DFT results

## BiHf2SbTi2 in I4mm, no. 107
PET-MAD-S 1.6 (machine-learned potential) results
energy of formation: -0.36 eV/atom

## Co3W in Pm-3n, no. 223
GGA-PBEsol results
energy of formation: 0.07 eV/atom

## GaRhZr4 in P4/mcc, no. 124
GGA-PBEsol results
energy of formation: -0.52 eV/atom

## Pt3Ta in Fm-3m, no. 225
r2SCAN meta-GGA results
energy of formation: -0.47 eV/atom

## NaSrHfNbO6 in P42/mmc
GGA-PBEsol results
energy of formation: -3.04 eV/atom

## O6Sn2Zr in P-31m, no. 162
r2SCAN meta-GGA results
energy of formation: -2.43 eV/atom

## HfN2Nb3 in P4mm, no. 99
r2SCAN meta-GGA results
energy of formation: -1.02 eV/atom

## VSn2PtS8 in P-3m1
SevenNet-0 (machine-learned potential) results
remark: doubtful: it includes the strain energy of another functional's geometry
energy of formation: -0.43 eV/atom

## CuNi4Pt5 in P4/mmm, no. 123
GGA-PBEsol results
energy of formation: -0.09 eV/atom

## Al2AuNi3 in P6/mmm, no. 191
RPA@r2SCAN results
energy of formation: -0.16 eV/atom

## CdKSe4SnTl in I222, no. 23
PET-OMat-S (machine-learned potential) results
energy of formation: -0.65 eV/atom

## Br6CsV in F-43m, no. 216
optPBE-vdW results
energy of formation: -1.25 eV/atom

## Ba2PtPdSi4 in Amm2
r2SCAN meta-GGA results
energy of formation: -0.69 eV/atom

## AuNiRh4Zn6 in I4/mmm, no. 139
GGA-PBEsol results
energy of formation: -0.34 eV/atom

## Hf5NiPtTi in Pmm2, no. 25
BEEF-vdW results
remark: doubtful: it includes the strain energy of another functional's geometry
energy of formation: -0.26 eV/atom

## Al2Pt in I4/mmm, no. 139
GGA-PBEsol results
energy of formation: -0.72 eV/atom
measured: Al2Pt (Fm-3m): formation enthalpy = -252 kJ/mol (quoted from the de Boer and Pretorius compilations)

## AlAu4Mg3 in I4/mmm, no. 139
BLYP results
remark: doubtful: it includes the strain energy of another functional's geometry
energy of formation: -0.62 eV/atom

## In3Sr in Pm-3m, no. 221
PET-MAD-S 1.6 (machine-learned potential) results
energy of formation: -0.39 eV/atom

## BInLi2S4 in I-4, no. 82
GGA-PBEsol results
energy of formation: -0.88 eV/atom

## In4Pd3 in C2/m, no. 12
r2SCAN meta-GGA results
energy of formation: -0.47 eV/atom

## Cs2F4HfI2 in I4/mmm, no. 139
r2SCAN meta-GGA results
energy of formation: -3.06 eV/atom

## CPb6Si3 in I-4m2, no. 119
PET-OMat-S (machine-learned potential) results
energy of formation: 0.51 eV/atom

## MgAl2O4 in Cmcm
r2SCAN meta-GGA results
energy of formation: -3.22 eV/atom
measured: MgAl2O4 (spinel, Fd-3m): formation enthalpy = -549.5 kcal/mol (298.15 K, activity-corrected Al-Mg melt equilibrium)

## MgNiO2 in Pmmm, no. 47
HSE06 hybrid DFT results
energy of formation: -2.16 eV/atom

## N4Ti5 in I4/m, no. 87
RPA@r2SCAN results
remark: doubtful: it includes the strain energy of another functional's geometry
energy of formation: -1.64 eV/atom

## Hf4GaS8 in F-43m
optB86b-vdW results
remark: doubtful: it includes the strain energy of another functional's geometry
energy of formation: -1.55 eV/atom

## CoAu2AgIn2 in R3m
GGA-PBEsol results
remark: doubtful: it relaxed to a cell whose proportions differ from the given one's by over 8%
energy of formation: 0.16 eV/atom

## Cu2GaScS4 in I-4
r2SCAN meta-GGA results
energy of formation: -1.03 eV/atom

## Br3CsPb in I4/mcm, no. 140
r2SCAN meta-GGA results
remark: doubtful: it includes the strain energy of another functional's geometry
energy of formation: -1.62 eV/atom

## BaCu2SiTe4 in I222, no. 23
SCAN results
remark: doubtful: it includes the strain energy of another functional's geometry
energy of formation: -0.51 eV/atom

## FeP4Ru in P2/m, no. 10
GGA-PBEsol results
energy of formation: -0.67 eV/atom

## Ti6IrGa2 in P-62m
MACE-MPA-0 (machine-learned potential) results
energy of formation: -0.46 eV/atom